anatase-type ZrO2 (space group I41/amd), -1% uniaxial strain along [001]; PBEsol (remark: without LO-TO splitting); highest zone-center phonon: 611 cm⁻¹; vs experiment: unstrained ZrO2 (monoclinic, P21/c): highest zone-centre phonon 753 cm⁻¹ (powder, Raman spectroscopy)
calcium chloride, nanosheet, +3% in-plane uniaxial strain perpendicular to the shortest lattice vector; LDA; electron affinity: 2.6 eV